Simulation summary

According to HSE06@PBE, Sn4S2TeSe [Pm] has a calculated band gap of 0.80 eV.
At the LDA level, MgZrRuAl [F-43m, no. 216] shows a calculated band gap of 0.00 eV.
According to HSEsol, cadmium hafnate (CdHfO₃) [C2/m, no. 12] has a calculated band gap of 4.05 eV.
According to GGA-PBE, ordered Zr₀.₇₅Ti₀.₂₅S₂ [Amm2, no. 38] (at 3 GPa) has a calculated band gap of 0.51 eV.
According to rev-vdW-DF2, manganese(II) chloride (MnCl₂) [Fm-3m, no. 225] (remark: not the ground state) has a calculated band gap of 1.61 eV.
According to GGA-PBEsol, WMo₂ [Fmmm, no. 69] (uniaxial strain ∥ [001]: +2%, transverse dimensions constant) has a calculated band gap of 0.00 eV.
In experiments on unstrained Si3N4 (amorphous), the band gap is 5.0 eV (stoichiometric). According to GGA-PBE, beta-silicon nitride (uniaxial strain ∥ [0001]: +1.6%, transverse dimensions constant) has a calculated band gap of 3.92 eV.
According to HSE, Li₃TaSe₂Te₂ [Cmm2, no. 35] has a calculated band gap of 2.77 eV.
At the GGA-PBEsol level, ZrTi5N6 [C2/m] (-2% biaxial strain in the (001) plane) shows a calculated band gap of 0.00 eV.
Experiment gives unstrained AgAlO2 (orthorhombic β, Pna21) a band gap of 2.95 eV. At the GW (G0W0 from PBEsol) level, silver aluminate (AgAlO₂) [P6₃/mmc, no. 194] (biaxial ε_∥ = +1%, (0001) plane) shows a calculated band gap of 2.77 eV.
Experiment gives unstrained GaPO4 (P3121) a band gap of 7.1 eV. At the HSE06@PBE level, α-gallium phosphate (biaxial ε_∥ = -2%, (0001) plane) shows a calculated band gap of 6.38 eV.
At the GGA-PBEsol level, KLaSi₄ [Pmmm, no. 47] shows a calculated band gap of 0.00 eV.
At the r2SCAN+rVV10 level, Ga2NI [P-6m2] shows a calculated band gap of 0.00 eV.
In experiments on W0.75Mo0.25S2 (alloy, P63/mmc), the optical gap is 1.9 eV (1 layer, reflectance contrast at room temperature). According to B3LYP, ordered W₀.₇₅Mo₀.₂₅S₂ [P-6m2, no. 187] has a calculated band gap of 1.83 eV.
At the HSE06@PBE level, a 2D slab of Al₆Te₃SeS₂ shows a calculated band gap of 2.40 eV.
At the LDA level, Cr₃Se₄ [C2/m, no. 12] (FM spin arrangement) shows a calculated band gap of 0.00 eV.
At the WC level, AlBN₂ [P3m1, no. 156] shows a calculated band gap of 4.05 eV.
At the GGA-PBEsol level, Mn₂FePt₉ [P4/mmm, no. 123] shows a calculated band gap of 0.00 eV.
At the GGA-PBEsol level, WSn₂ [P6₂22, no. 180] (using the WPb₂ cell parameters) shows a calculated band gap of 0.00 eV.
According to HSEsol, ScY₃O₆ [P-3m1, no. 164] has a calculated band gap of 4.77 eV.
According to GGA-PBE, TaHf2Si3C6 [P3m1] (on the lattice of TaTi2Si3C6) has a calculated band gap of 0.00 eV.
At the PBEsol+U level, TaNbO₅ [P2/m, no. 10] shows a calculated band gap of 1.67 eV.
At the GGA-PBE level, Cs₃FBr₂ [P-6m2, no. 187] shows a calculated band gap of 4.23 eV.
According to PBE+D3, In₃Ga₂P₄As [R3m, no. 160] has a calculated band gap of 0.41 eV.